DFT results

Calculations on L12 TiCo3 with DFT (PBE) yield a mean density of states in a window of roughly ±0.2 eV centred on EF of 1.092 states/eV per atom, a mean Fermi speed of 2.416 10⁵ m/s, a spin polarization near the Fermi level of -82.79 % and a maximum spin magnetic moment on a single atom of 1.133 μB.
Calculations on tetragonal Cl1 Mg1 N3 Zr2 in P4/mmm with r2SCAN meta-GGA yield a bulk modulus B0 of 165 GPa.
With SevenNet-l3i5 (machine-learned potential), we obtain for orthorhombic Co3 Ni1 Si8 in Pmmm (+1% uniaxial strain along [001]) an average volume per atom of 12.9 Å^3/atom.
With DFT-LDA, we obtain for hexagonal Al1 As1 B1 N1 in P-6m2 an average electron effective mass of 0.24 m_0.
With DFT (PBEsol), we obtain for tetragonal Cd2 Te3 Zn1 in I-4m2 (at 1 GPa) a cell parameter a of 4.454 Å, a lattice parameter c of 18.97 Å, a calculated density of 5.938 g/cc, an average nearest-neighbor distance ⟨dNN⟩ of 2.708 Å, a shortest center-to-vertex distance in the Te coordination polyhedron of 2.639 Å and a maximum distance from Te to its first-shell neighbors of 2.782 Å.
Calculations on Ni3Cu3Sb2 in P-4m2 with r2SCAN meta-GGA yield a mean density of states in a window of roughly ±0.2 eV centred on EF of 0.482 states/eV per atom.
Calculations on a two-dimensional crystal of Cd3 Cl5 I1 with DFT (PBEsol) yield an average electron effective mass of 0.43 m_0.
With DFT-LDA, we obtain for tetragonal P1 Ta1 in I4_1md (-4.5% uniaxial strain along [100]) an average volume per atom of 15.1 Å^3/atom.
Calculations on trigonal Hf1 S1 Se1 in P-3m1 (at 8 GPa) with DFT-LDA yield a lowest ω_opt(Γ) (< 0 if imaginary) of 44.41 cm-1.
Calculations on wurtzite MgO in P6_3mc with GW (G0W0@PBE) yield a calculated bandgap energy of 5.72 eV. In the lab, MgO (rock salt, Fm-3m) shows a band gap of 7.7 eV.
Calculations on monoclinic Ni2 O1 Te1 in P2_1/m with LAK yield a total magnetic moment per atom of 0.09 μB/atom.
With r2SCAN meta-GGA, we obtain for half-Heusler MnPdSb an average volume per atom of 19.9 Å^3/atom. Measurements on it find a volume of 20.16 Å³/atom (diffraction).